First-principles data

| compound | space group | system | functional | remark | result | measured |
|---|---|---|---|---|---|---|
| orthorhombic SnZrO$_4$ | Cmmm, no. 65 | periodic 1/1 multilayer | MACE-MPA-0 (machine-learned potential) | - | volume per atom 13.0 Å³ per atom | - |
| hexagonal Ba$_2$KCsSb$_2$ | P-6m2, no. 187 | periodic 2/2 multilayer | r2SCAN meta-GGA | - | θ$_D$^el 168.9 K | - |
| MgZnC | R-3m | 4 + 4 superlattice | GW (G0W0 from HSE06) | - | calculated bandgap energy 1.06 eV | - |
| tetragonal SnZrSi$_2$O$_8$ | I-4, no. 82 | periodic 1/1 multilayer | MACE-MPA-0+D3(BJ) (machine-learned potential) | - | Hill-averaged shear modulus G$_H$ 83.52 GPa; Young's modulus E in the Hill approximation 222.6 GPa; maximum phonon frequency at Γ (simulation cell) 861.4 cm^-1; Hill-averaged Poisson ratio 0.332; isotropic aggregate V$_P$ 7.824 km/s; transverse acoustic velocity v$_T$ in polycrystalline form 3.921 km/s | - |
| LaVN2 | P4/mmm | - | optB88-vdW | - | N(E) within ~0.4 eV of E$_F$ 0.413 states/eV per atom | - |
| rhombohedral CuNi$_5$Sb$_2$ | R-3m, no. 166 | - | DFT-LDA | - | N(E) within ~0.4 eV of E$_F$ 0.633 states/eV per atom | - |
| cubic MgTe | Fm-3m, no. 225 | - | MACE-MPA-0 (machine-learned potential) | - | volume per atom 26.8 Å³ per atom | MgTe (P63mc): volume 32.42 Å³/atom (diffraction) |
| tetragonal Rh$_2$Ir$_2$ZrY$_3$ | P4/mmm, no. 123 | periodic 4/4 multilayer | DFT (PBEsol) | - | enthalpy of formation -0.80 eV per atom | - |
| NbS$_2$H | - | two-dimensional crystal, parallel-stacked bilayer, S on top of S | r2SCAN+D3(BJ) | - | ionization potential 6.67 eV | - |
| GaVO4 | I-4 | - | r2SCAN meta-GGA | - | volume per atom 19.5 Å³ per atom | - |
| orthorhombic CoW | Pmma, no. 51 | - | DFT-LDA | doubtful: it includes the strain energy of another functional's geometry | enthalpy of formation -0.02 eV per atom | - |
| rhombohedral Ag$_3$Cu$_3$Pt$_2$ | R-3m, no. 166 | periodic 2/2 multilayer | r2SCAN meta-GGA | - | volume per atom 14.7 Å³ per atom | - |
| rhombohedral AuCdPd$_4$W$_2$ | R-3m, no. 166 | periodic 1/1 multilayer | r2SCAN meta-GGA | - | theoretical density 14.42 g/cc; ⟨d$_{NN}$⟩ 2.755 Å; a 2.825 Å; lattice constant c 55.15 Å; Au–neighbour distance averaged over the 12 closest atoms 2.865 Å; Cd–neighbour distance averaged over the 12 closest atoms 2.857 Å | - |
| orthorhombic PbSnPt$_{10}$ | Pmmm, no. 47 | periodic 1/1 multilayer | r2SCAN meta-GGA | - | volume per atom 16.2 Å³ per atom | - |
| orthorhombic Ni$_2$Nb | Immm, no. 71 | - | SevenNet-0 (machine-learned potential) | - | θ$_D$^el 328.5 K | - |
| orthorhombic Al$_2$Ti$_3$Hf$_3$ | Pmm2, no. 25 | periodic 1/1 multilayer | rSCAN | doubtful: it includes the strain energy of another functional's geometry | enthalpy of formation -0.23 eV per atom | - |